Calculated properties

compound & symmetry & system & experimental value & method & remark & result \\
\hline
CsOsF6 & R-3 & -1.5% uniaxial strain along [1-100] & - & DFT-LDA & - & magnetic moment 0.4 μB per atom \\
monoclinic Ga2BiSbSe4Te2 & Cm, #8 & - & - & r²SCAN+D3(BJ) & - & density 6.396 g/cm³; mean distance to the nearest neighbour 2.697 Å; lattice constant a 20.70 Å; lattice constant b 3.848 Å; lattice constant c 7.086 Å; β of the conventional cell 106.7 ° \\
tetragonal Sc2ZrZn & P4/mmm, #123 & - & - & GGA-PBEsol & doubtful & mean Fermi velocity 2.346 10⁵ m/s \\
orthorhombic In2AlAs3 & Cmc2_1, #36 & - & - & r2SCAN meta-GGA & - & density 5.045 g/cm³; mean distance to the nearest neighbour 2.516 Å; lattice constant a 12.60 Å; lattice constant b 7.280 Å; lattice constant c 6.907 Å; mean distance from the As site to its first shell of neighbours 2.460 Å \\
Sn2Ge5Pb & R3m & - & - & r2SCAN meta-GGA & - & formation energy 0.1 eV per atom \\
InGa2Al2As5 & I-4m2 & +1.5% uniaxial strain along [110] & - & HSE06 hybrid DFT & without LO-TO splitting & highest zone-center phonon 382 cm⁻¹ \\
rhombohedral KNbO3 & R3m & +1.6% biaxial strain in the (11-20) plane & unstrained KNbO3 (P4mm): volume 12.98 Å³/atom (diffraction) & r2SCAN meta-GGA & - & volume 13 Å³ per atom \\
VCr3 & Fm-3m & - & - & HSE06 hybrid DFT & - & calculated band gap 0.0 eV \\
β-mercury sulfide & F-43m, #216 & under uniaxial strain of +1% in the [001] direction & unstrained HgS (F-43m): volume 25.05 Å³/atom (diffraction) & HSE06 hybrid DFT & - & volume 26 Å³ per atom \\
rhombohedral ordered Hg0.75Zn0.25S0.25Te0.75 & R3m, #160 & +1.2% equibiaxial strain in (11-20) & - & GGA-PBEsol & - & energy relative to the unstrained cell 1.871 meV/atom; mean in-plane stress, positive in tension 0.823 GPa \\
tetragonal BeZnS2 & P-4m2, #115 & - & - & WC & doubtful: it includes the strain energy of another functional's geometry & energy of mixing from ZnS and BeS in the F-43m structure 29.49 meV/atom \\
Mn2RhIn & F-43m & on the lattice of Mn2CoIn & - & r²SCAN+rVV10 & - & magnetic moment 2.0 μB per atom \\